First-principles data

compound	symmetry	system	method	remark	result	experiment
S1 Ta1 Te1	P-6m2	-	HSE06	-	calculated band gap 0.00 eV	-
Ga1 Lu3 O6	Cm	-	PBEsol	-	frequency of the lowest Γ-point optical mode (negative values denote imaginary frequencies) 57.15 1/cm	-
Cd3 Hg3 Mg2 S8	P222	-	vdW-DF-cx	-	mean atomic volume 25.0 Å³ per atom	-
Cu1 S1	P42/mmc	+2% (001) biaxial strain	PBEsol	doubtful	relative change in the (001) interplanar spacing -1.450 %	-
H1 I1 K1 Na1	P4mm	-	WC	-	elastic stiffness c11 27.54 GPa; elastic stiffness c12 6.18 GPa; elastic stiffness c13 6.17 GPa; elastic stiffness c33 26.19 GPa; elastic stiffness c44 -0.20 GPa	-
Bi1 K1 O6 Zr2	P4/mmm	-	MACE-MPA-0 (machine-learned potential)	-	frequency of the lowest Γ-point optical mode (negative values denote imaginary frequencies) -174.3 1/cm	-
GeSb2S2Te2	Cm	at 1 GPa	mBJ	doubtful: the gap is so narrow that the bands may be crossed or inverted	calculated minimum direct band gap 0.161 eV	-
Al1 Ga1 In1 N3	Cm	-	SevenNet-0 (machine-learned potential)	-	K0 164 GPa	-
Nb1 O6 Ta1 Zr1	P3m1	-	PBEsol	-	D(E) averaged from about 0.2 eV below to about 0.2 eV above EF 0.747 states/eV per atom	-
orthorhombic Co2Si	-	magnetic moments reversed on every other (010) plane	PBE	-	ρ 7.625 g/cm3; average nearest-neighbor distance 2.303 Å	Co2Si (C37, Pnma): density = 7.28 g/cm³
S4 Sn1 V1	P2/m	under biaxial strain of +1.5% in the (100) plane, other dimensions fixed	PBE+D3(BJ)	not the ground state	net magnetization 0.00 μB/atom	-
ordered AlP0.5As0.5	P-4m2	with the lattice vectors of Ga2PAs	GFN1-xTB (tight binding)	-	frequency of the lowest Γ-point optical mode (negative values denote imaginary frequencies) 100.8 1/cm	-
Co1 Nb2 Ni1 Si2	R-3m	-	PBEsol	doubtful	D(E) averaged from about 0.2 eV below to about 0.2 eV above EF 0.498 states/eV per atom	-
MoPb2	P6222	-	PBEsol	-	K0 105 GPa	-
B2 Fe1 Ni3	Fmm2	-0.75% (100) biaxial strain	PET-OMat-S (machine-learned potential)	-	mean atomic volume 8.7 Å³ per atom	-
Cu2 La1	P6/mmm	at 6 GPa	LAK	-	calculated band gap 0.00 eV	-
Cr1 F7 K3	P4/mbm	-	PBE	-	largest on-site spin moment 1.843 μB	-
Ca2 Cd1 O4 Zn1	P4/mmm	-	AM05	-	calculated band gap 0.00 eV	-
stannite Cu2FeSnS4	-	-	LDA	-	D(E) averaged from about 0.2 eV below to about 0.2 eV above EF 0.445 states/eV per atom; spin polarization around the Fermi energy -39.97 %; largest on-site spin moment 2.808 μB	-
Ge4SSe3	P4/mmm	-	PET-MAD-S 1.6 (machine-learned potential)	-	enthalpy of formation -0.14 eV per atom	-
Na1 Sb1 Te2	P4/mmm	-	PBE	-	mean atomic volume 31.4 Å³ per atom	-
Lu3 Mn1 O6	Cmc21	-	PBE+U	-	net magnetization 0.00 μB/atom	-
Ga2 Th1	P6/mmm	-1.5% (0001) biaxial strain	LDA	-	D(E) averaged from about 0.2 eV below to about 0.2 eV above EF 0.247 states/eV per atom; Fermi-surface average of vF 5.065 10⁵ m/s; strain energy per atom 6.043 meV atom⁻¹; average in-plane normal stress (+ tensile, − compressive) -3.117 GPa	-
open-framework Si (Si24)	-	-	EDIP (force field)	-	mean atomic volume 22.3 Å³ per atom	Si (Fd-3m): volume = 20.02 Å³/atom (diffraction)
2H-WSe2	-	-	GFN1-xTB (tight binding)	-	reciprocal of the direction-averaged inverse hole effective mass 0.770 m_0	WSe2 (1H monolayer, P63/mmc): hole mass = 0.4 m_e (monolayer, doped, scanning SET compressibility)
Co1 Mn1 Sb1	F-43m	-	PBE	-	enthalpy of formation -0.09 eV per atom	-
N2 O3 S3 Tl2	Pm	-	revPBE	-	calculated band gap 0.90 eV	-
Nb1 O8 Ta1 Ti2	Pm	-	PBEsol	-	minimum distance from O to its nearest neighbors 1.924 Å; longest O–neighbour distance in the first coordination sphere 2.084 Å	-
rutile MgF2	P42/mnm	uniaxially strained by +0.8% along [110]	vdW-DF-C09	-	electron effective mass m* 0.52 m_0	-
Ge3 Ta5	I4/mcm	-1% (001) biaxial strain	r²SCAN	-	relative change in the (001) interplanar spacing 0.830 %	-
orthorhombic FeSe	Cmme	-0.75% (001) biaxial strain	rVV10	-	net magnetization 0.00 μB/atom	-
Au1 Cu2 Sn1	F-43m	-	PBE	-	mean atomic volume 16.6 Å³ per atom	-